| crystal | space group | system | experimental value | theory | result |
|---|---|---|---|---|---|
| monoclinic ScPb2TaO6 | P21/c | at 6 GPa | - | HSE06 | calculated minimum direct energy gap 3.696 eV; relative enthalpy ΔH vs. the Fm-3m polymorph -21.53 meV atom⁻¹ |
| hexagonal Na3Ba3As2Bi | P-62m | at 4.5 GPa | - | evGW0@r²SCAN | calculated minimum direct energy gap 1.430 eV |
| orthorhombic SrYAuS3 | Cmcm | - | - | revM11 | calculated minimum direct energy gap 7.595 eV |
| orthorhombic CuInTe2 (copper indium ditelluride) | Pmn21 | -1.5% biaxial strain in the (001) plane | unstrained CuInTe2 (I-42d): band gap = 0.95 eV | HSE06 | calculated minimum direct energy gap 0.400 eV; E_strained − E_unstrained 2.529 meV atom⁻¹; mean biaxial stress (tension positive) -0.886 GPa |
| orthorhombic Cs2Au2HfSe4 | C222 | on the lattice of Cs2Ag2HfSe4 | - | DD-RSH-CAM | calculated minimum direct energy gap 2.744 eV |
| delafossite copper aluminum dioxide | R-3m | -2% uniaxial strain along [0001] | unstrained CuAlO2 (delafossite 3R, R-3m): hole mass = 0.9 m_e (single crystal, in the basal plane, 300 K, ARPES) | HSE06 | calculated minimum direct energy gap 4.029 eV; directionally averaged hole effective mass (harmonic mean) 2.816 m0; E_strained − E_unstrained 7.474 meV atom⁻¹; stress along the uniaxial loading direction (positive for tension) -11.47 GPa |
| triclinic C16H4Cl4N4 | P-1 | - | - | HSE06+D3(BJ) | calculated minimum direct energy gap 2.299 eV |
| rhombohedral Sr3Bi2S4Te2 | R-3m | - | - | HSE06+D3(BJ) | calculated minimum direct energy gap 1.350 eV; directionally averaged hole effective mass (harmonic mean) 0.626 m0; arithmetic mean of the Voigt and Reuss shear moduli 30.63 GPa; Young's modulus E in the Hill approximation 75.92 GPa; single-crystal elastic constant C11 96.25 GPa; single-crystal elastic constant C12 25.34 GPa |
| tetragonal Li2KICl2 | I-42m | on the lattice of Li2TlICl2 | - | HSE06 | calculated minimum direct energy gap 5.611 eV |
| trigonal Ga7AlS8 | P3m1 | - | - | rVV10 | calculated minimum direct energy gap 1.208 eV |
| orthorhombic N (elemental nitrogen) | Cmcm | at 1.5 GPa | N2 (Pa-3): optical gap = 8.5 eV (film, 6 K, VUV absorption) | PBEsol+D3(BJ) | calculated minimum direct energy gap 6.817 eV |
| PbBPO5 | P3121 | +2.4% biaxial strain in the (10-10) plane | - | B3PW91 | calculated minimum direct energy gap 6.233 eV; median optical transition energy E_med 11.99 eV |
| NbNO2F6 | C2/m | at 1 GPa | - | HSE06+D3 | calculated minimum direct energy gap 6.098 eV |
| monoclinic SnGeSeTe | Pm | +3% biaxial strain in the (001) plane, other dimensions held | - | HSE06 | calculated minimum direct energy gap 1.183 eV |
| orthorhombic C2H2N2S | Pnma | at 2 GPa | - | rVV10 | calculated minimum direct energy gap 2.029 eV |
| monoclinic Cd2Ge2Sb3P | C2 | on the lattice of Zn2Ge2Sb3P | - | HSE06 | calculated minimum direct energy gap 0.918 eV |